Formula	Symmetry	Case	Theory	Remark	Result	observed
Tl2ReCl2Br4(001) slab	C2/m, #12	film thickness 11.8 Å	optB88-vdW	not the ground state	VBM depth below vacuum 5.59 eV	-
Nb5Ge2Sb	Fmmm	As substituting for Sb, 1 in 4	PBEsol	-	D(E) averaged from about 0.4 eV below to about 0.4 eV above E_F 0.563 states/eV per atom	-
NaSrVF6	P312, #149	-	r2SCAN+D3(BJ)	-	calculated largest energy gap near the Fermi level 4.082 eV; calculated energy separation between the highest filled and lowest empty states 1.146 eV	-
ScHf2Zn9(100) slab	C2/m, #12	film thickness 12.5 Å	LDA	doubtful: it includes the strain energy of another functional's geometry	E_surf 2.10 J/m^2	-
Ca4N2BrI(11-20) slab	R-3m, #166	film thickness 9.3 Å	r2SCAN+rVV10+SOC	-	E_vac − E_CBM 2.05 eV	-
Ga7AlSe5S3	P3m1, #156	In atom occupying a Ga lattice site (InGa) (site 4 of 7), substitution level 1/21	HSE06+D3(BJ)	doubtful: it includes the strain energy of another functional's geometry	substitution energy E_sub 0.23 eV	-
Pt4CuAg	I-4m2, #119	-	HSEsol+SOC	doubtful: it includes the strain energy of another functional's geometry	excess enthalpy over a mechanical mixture of Fd-3m Pt2Ag and Fd-3m Pt2Cu 3.330 meV per atom	-
ScHf2B6	P-31m, #162	Zr atom occupying a Hf lattice site (ZrHf), substitution level 1/12	PBEsol	-	589 nm reflectivity 44.48 %; RI at 589 nm 3.983; absorption index k at 589 nm 1.965; RI at 193 nm 1.933; absorption index k at 193 nm 1.740	-
AuHS	Aem2	sheet, 2 layers	HSE06+D3	-	calculated minimum direct energy gap 3.043 eV	-
Sb8Se3	C2/m	Te substituting for Se (3-fold site), 1 in 9	LDA	-	D(E) averaged from about 0.4 eV below to about 0.4 eV above E_F 0.180 states/eV per atom	-
Li3TaO4(010) slab	C2/m, #12	film thickness 4.6 Å	r2SCAN+D3(BJ)-ATM	-	calculated minimum direct energy gap 1.372 eV	bulk Li3TaO4 (alloy, Fm-3m): smallest direct gap 4.95 eV (diffuse reflectance)
Au2Ag3Zn6	-	(001) film, about 10 Å thick (on the ordered crystal's own axes), with Hg for the outermost Au	HSE06	doubtful	D(E) averaged from about 0.2 eV below to about 0.2 eV above E_F 0.286 states/eV per atom	-
Zn2SeTe(110) slab	I-42d, #122	film thickness 6.2 Å	SOGGA	doubtful: the result may owe much to the strain of another method's geometry	calculated minimum direct energy gap 1.764 eV	bulk ZnSe0.5Te0.5 (alloy, F-43m): band gap 2.3 eV
Mg3AuZn8	R3m, #160	-	AM05	-	D(E) averaged from about 0.4 eV below to about 0.4 eV above E_F 0.253 states/eV per atom	-
Ba3Cu2O5	-	(010) film, around 8 Å in thickness, indices relative to the ordered structure's axes, outermost Ba exchanged for Ca	HSEsol	-	E_vac − E_CBM 3.08 eV	-
ZrTiN2	P4mm, #99	S atom occupying a N lattice site (SN) (site 3 of 6), substitution level 1/24	v2-sregTM	-	D(E) averaged from about 0.4 eV below to about 0.4 eV above E_F 0.416 states/eV per atom	-
MgRh5Zn4	P4/mmm, #123	-	r2SCAN	-	cell parameter a 3.008 Å; unit cell dimension c 15.01 Å; density ρ 9.785 g/cm³; average distance from each atom to its closest neighbor 2.593 Å; shortest interatomic distance d_min 2.578 Å	-
Ti3Ir4In	P4/mmm, #123	-	r2SCAN	-	D(E) averaged from about 0.4 eV below to about 0.4 eV above E_F 0.587 states/eV per atom	-
Cd3Zn5S4Se4	P3m1, #156	-	PBEsol0	-	calculated largest energy gap near the Fermi level 2.347 eV; calculated energy separation between the highest filled and lowest empty states 2.347 eV	-
BaPtPdIn2(100) slab	P4/nmm, #129	film thickness 9.5 Å	WC	doubtful: it includes the strain energy of another functional's geometry	E_surf 0.87 J/m^2	-
SrY2F8	C2/m, #12	-	r2SCAN	-	E_form -4.44 eV per atom	-
1T-PtS2	-	vanadium atom occupying a Pt lattice site, 16.7% V-doped	LDA	-	maximum spin magnetic moment on a single atom 1.253 μ_B	-
GaSe	P-6m2	Cr substituting for Ga (site 1 of 2), 1 in 16	HSE06+D3(BJ)	-	calculated largest energy gap near the Fermi level 0.613 eV; calculated energy separation between the highest filled and lowest empty states 0.000 eV; total magnetization of the cell 3 μ_B; maximum spin magnetic moment on a single atom 3.483 μ_B	undoped GaSe (P-6m2): band gap 2.1 eV (10 K, indirect gap)
LiYbO2	-	(001) film, about 7 Å thick, with Y for the outermost Yb	PBEsol	-	work function φ 4.14 eV	-
pyrite-type PdN2	Pa-3	Ti substituting for Pd, 1 in 16	PBEsol	doubtful: the cell isn't fully relaxed	substitution energy E_sub -2.37 eV	-
Cd2MnNbO6	C2, #5	-	MACE-MPA-0 (machine-learned potential)	not the ground state	average volume per atom 12.4 Å^3/atom	-
Cs3Rb2CuSb2	R-3m	-	r2SCAN	-	average volume per atom 42.3 Å^3/atom	-
Ag4CuAl3(110) slab	P2/m, #10	film thickness 12.3 Å	r2SCAN+D4+SOC	-	calculated electronic band gap 0.00 eV	-
CaIrFeGe2	I-4m2, #119	Zn atom occupying a Fe lattice site (ZnFe), substitution level 1/5	r2SCAN	-	substitution energy E_sub 0.00 eV	-
Mo2Ga2C	P63/mmc	-	HSE06	-	c33 399.1 GPa; c44 93.72 GPa; VRH Poisson's ratio 0.255	-
MgFeRhPt	F-43m, #216	-	PBEsol	without LO-TO splitting	highest phonon wavenumber at q = 0 (without LO–TO splitting) 329 cm-1	-
InAl2P2Sb(11-20) slab	P3m1, #156	film thickness 8.1 Å	PBEsol	-	VBM depth below vacuum 4.96 eV	-